First-principles data

PET-MAD-S 1.6 (machine-learned potential) predicts that ordered Cd0.75Zn0.25Te (space group No. 6) has a V/N of 33.4 Å³ per atom.
CHGNet 0.3.0 (machine-learned potential) gives cobalt tungsten phosphide (CoWP) (space group No. 62) (+1.5% isotropic strain within the (001) plane) (remark: doubtful: it relaxed to a cell whose proportions differ from the given one's by over 8%) a V/N of 12.4 Å³ per atom.
PBE gives Ba4PbO5 (space group I4/mmm) a V/N of 21.4 Å³ per atom.
MACE-MPA-0 (machine-learned potential) predicts that intermetallic Co2PtAl (space group No. 47) (-1.6% isotropic strain within the (100) plane) has a V/N of 12.5 Å³ per atom.
rev-vdW-DF2 predicts that indium tantalum selenide (InTaSe4) (space group No. 187) has a V/N of 23.8 Å³ per atom.
PBE+D3 gives AlCl3 (space group C2/m) (-2.4% biaxial strain in the (001) plane) a V/N of 21.7 Å³ per atom. Experimentally, unstrained AlCl3 (C2/m) has a volume of 22.09 Å³/atom (diffraction).
PET-OMat-S (machine-learned potential) gives TaSiC2 (space group P3m1) a V/N of 12.4 Å³ per atom.
MACE-MPA-0 (machine-learned potential) predicts that Pd (space group No. 139) has a V/N of 15.8 Å³ per atom. Experiment gives Pd (Fm-3m) a volume of 14.71 Å³/atom (diffraction).